Calculated properties

Task: estimate the DFT (PBE) result for elemental silver (under an applied pressure of 4 GPa).
Answer: density of states N(E) averaged over approximately E$_F$ ± 0.2 eV 0.267 states/eV per atom and ⟨v$_F$⟩ 14.13 10⁵ m/s

Q: What does r2SCAN meta-GGA give for C15 Al$_2$Sc in No. 227 (under an applied pressure of 6 GPa)?
A: The density of states N(E) averaged over approximately E$_F$ ± 0.2 eV is 0.540 states/eV per atom.

Task: estimate the r2SCAN meta-GGA result for HfNbO4 in R-3m (uniaxial [0001] strain of +3.6%, laterally clamped).
Answer: density of states N(E) averaged over approximately E$_F$ ± 0.2 eV 0.916 states/eV per atom and uniaxial normal stress (compression negative) 11.60 GPa

Q: What does DFT (PBEsol) give for NbAs in P-6m2?
A: The density of states N(E) averaged over approximately E$_F$ ± 0.2 eV is 0.201 states/eV per atom.

Task: estimate the DFT (PBEsol) result for Bi$_2$Sb in No. 12 (uniaxial strain ε = +2% along [001]) (remark: doubtful).
Answer: density of states N(E) averaged over approximately E$_F$ ± 0.2 eV 0.112 states/eV per atom

Q: What does DFT-LDA give for Zr$_2$CN in No. 12?
A: The density of states N(E) averaged over approximately E$_F$ ± 0.2 eV is 0.255 states/eV per atom.

Q: What does DFT-LDA give for MoNb$_3$O$_6$ in No. 146?
A: The density of states N(E) averaged over approximately E$_F$ ± 0.2 eV is 0.625 states/eV per atom.

Q: What does DFT (PBE) give for Pd$_5$Pt in No. 47?
A: The density of states N(E) averaged over approximately E$_F$ ± 0.2 eV is 2.087 states/eV per atom.

Task: estimate the DFT-LDA result for TaMoSe2Te2 in P3m1 (+1.2% biaxial strain in the (0001) plane).
Answer: density of states N(E) averaged over approximately E$_F$ ± 0.2 eV 0.519 states/eV per atom, strain energy E$_s$ 3.606 meV atom⁻¹ and avg. in-plane stress (+ = tension) 2.187 GPa

Q: What does DFT (PBE) give for RhFe$_3$N in No. 221 (remark: doubtful: the result may owe much to the strain of another method's geometry)?
A: The density of states N(E) averaged over approximately E$_F$ ± 0.2 eV is 1.183 states/eV per atom, the spin polarization near the Fermi level is -4.71 % and the largest atomic spin magnetic moment is 2.103 μB.

Q: What does DFT (PBEsol) give for Mo$_3$HfN$_4$ in No. 12 (uniaxial strain ε = +3.6% along [100])?
A: The density of states N(E) averaged over approximately E$_F$ ± 0.2 eV is 0.422 states/eV per atom, the strain energy E$_s$ is 24.53 meV atom⁻¹ and the uniaxial normal stress (compression negative) is 20.73 GPa.

Task: estimate the DFT-LDA result for stannite Cu2MnSnS4 in I-42m.
Answer: density of states N(E) averaged over approximately E$_F$ ± 0.2 eV 0.206 states/eV per atom, spin polarization near the Fermi level 27.77 % and largest atomic spin magnetic moment 3.864 μB
Experimentally, it has an ordered moment of 4.28 μB (single crystal, for Mn, 2 K, single-crystal neutron diffraction).